DFT results

With r²SCAN, we obtain for CoMn4FeN4 (space group Cmmm) an E_f of -0.43 eV per atom. With r2SCAN+U, we obtain for MnO2 (space group Pa-3) a density of 5.61 g/cc and an energy above the lowest-energy combination of other phases of 162 meV per atom. Experiment gives MnO2 (pyrolusite, P42/mnm) a density of 5.026 g/cm³ (given as specific gravity). Calculations on YFe2Ge2 (space group I4/mmm) (double counting: fixed, bands: r2scan, kelvin: 600) with r2SCAN+DMFT at 600 K with a fixed double counting, paramagnetic yield a charge gap of the paramagnetic DMFT solution of 0.0 eV, a largest persistent on-site moment along one axis in the paramagnetic DMFT solution of 1.44 μB and a largest single-axis instantaneous local moment from dynamical mean-field theory of 2.18 μB. In experiments on YFe2Ge2 (I4/mmm), the band gap is 0 eV (a metal, no gap). With r²SCAN, we obtain for Ni5B3 (space group C2) a density of 8.02 g/cc, an energy above the lowest-energy combination of other phases of 4 meV per atom, an E_coh of 5.51 eV per atom and a DOS at the Fermi level of 0.50 per eV per atom. Calculations on Zr3InN5 (space group C2/m) with r²SCAN yield an E_f of -1.34 eV per atom. Calculations on SrK3F5 (space group P21/m) with PET-MAD, harmonic, on a structure that the potential relaxed and DFT didn't yield a lowest zone-center optical phonon frequency (MLIP, imaginary shown as negative) of 10 cm-1, a maximum phonon frequency at Γ from a machine-learned interatomic potential (no NAC) of 383 cm-1, a lowest cell-doubling zone-boundary phonon frequency (MLIP, imaginary modes shown as negative) of 5 cm-1, a frequency of the most unstable phonon mode with a machine-learned interatomic potential (negative, or 0 if all modes are stable) of 0 cm-1, a phonon ω_max (MLIP) of 404 cm-1 and a mean phonon frequency ⟨ω⟩ (MLIP) of 178 cm-1. With r2SCAN+rVV10, we obtain for FeTlO2 (space group P21) a B0 of 34 GPa. With r²SCAN, we obtain for RuCrP (space group P-62m) a density of 7.69 g/cc, an E_coh of 4.97 eV per atom and a DOS at the Fermi level of 0.386 per eV per atom. Calculations on Sn3Co3As4 (space group C2/c) with r2SCAN+rVV10 yield a V/N of 17.8 Å3/atom. With r2SCAN+rVV10, we obtain for AgNdBaTe3 (space group Cmcm) an E_f of -1.51 eV per atom. With r2SCAN with spin-orbit coupling in second variation, we obtain for Fe6C (space group C2/m) a r2SCAN orbital moment on the atom with the largest magnetic moment of 0.044 μB. Calculations on GaCuCl4 (space group I-4) with r²SCAN yield a V/N of 25.1 Å3/atom. In experiments on GaCuCl4 (P-42c), the volume is 24.90 Å³/atom (288 K, diffraction). With r²SCAN, we obtain for Cs5Ge2TeS6 (space group P21/c) a V/N of 37.3 Å3/atom. With r²SCAN, we obtain for InCuBa2S4 (space group P21/m) an E_f of -1.50 eV per atom. Calculations on AlAg3 (space group I4/mmm) (spin polarization neglected) with r²SCAN yield a density of 8.75 g/cc, an E_coh of 3.08 eV per atom and a DOS at the Fermi level of 0.301 per eV per atom. Experimentally, AlAg3 (Mn type (cP20), P4332) has a density of 8.7 g/cm³. With r²SCAN, we obtain for Ru2CaAs2 (space group I4/mmm) an E_f of -0.74 eV per atom. With r²SCAN, we obtain for Cd2CaCl6 (space group P-31m) a V/N of 25.8 Å3/atom. Calculations on AgIr2Cr (space group C2/m) with r²SCAN yield a maximum atomic magnetic moment μ_max of 2.79 μB, a spontaneous magnetization of 0.04 T and an absolute value of the spin polarization at EF of 6 %. Calculations on FePtGa (space group P63/mmc) with r²SCAN yield a total magnetic moment per atom of 1.04 Bohr magnetons per atom. With r²SCAN, we obtain for Ta5F (space group P2/c) (no spin) a V/N of 17.1 Å3/atom. With r²SCAN, we obtain for the (100) surface of GaTiTaO6 (space group P42nm) a surface formation energy of 1.12 J m-2. Calculations on Cu2CTe3 (space group C2/m) with r2SCAN+rVV10 yield a density of 6.25 g/cc, an energy above the lowest-energy combination of other phases of 23 meV per atom, an E_coh of 3.94 eV per atom and a DOS at the Fermi level of 0.29 per eV per atom. With r²SCAN, we obtain for TiSi2N4 (space group Pbca) a density of 3.63 g/cc and an E_coh of 5.99 eV per atom. Calculations on CuBa2Te3 (space group Pnma) with r²SCAN yield a total magnetic moment per atom of 0.00 Bohr magnetons per atom. With r2SCAN+U, we obtain for Co8(AsPO7)(P2O7)3 (space group P1) an E_f of -2.04 eV per atom. With r2SCAN+rVV10, we obtain for ReBrCl3 (space group Pbca) an E_f of -0.76 eV per atom. With r2SCAN+rVV10, we obtain for NiLa4Sb5 (space group P4/nmm) a V/N of 31.1 Å3/atom. With r2SCAN+rVV10, we obtain for ordered Hg0.5Cd0.5Te (space group R-3m) a density of 8.52 g/cc, an E_coh of 1.99 eV per atom and a DOS at the Fermi level of 0.613 per eV per atom. Calculations on Co7Ti (space group Fm-3m) (j: 0.1, double counting: fixed, bands: pbesol, kelvin: 600) with PBEsol+DMFT at 600 K with J = 0.1 eV and a fixed double counting, paramagnetic yield a charge gap of the paramagnetic DMFT solution of 0.0 eV, a DFT+DMFT mass enhancement factor of 1.50, a Sommerfeld coefficient γ per formula unit from DMFT of 46.7 mJ/(mol K²), a largest persistent on-site moment along one axis in the paramagnetic DMFT solution of 0.20 μB and a largest single-axis instantaneous local moment from dynamical mean-field theory of 1.51 μB. With HSE, we obtain for NbMg2N3 (space group Cmcm) a computed minimum direct energy gap of 1.35 eV. With r2SCAN+U+rVV10, we obtain for FeTa3O6F6 (space group P-1) an E_f of -3.12 eV per atom. Calculations on Fe2AlSb (space group P21) with r2SCAN+rVV10 yield a total magnetic moment per atom of 0.00 Bohr magnetons per atom.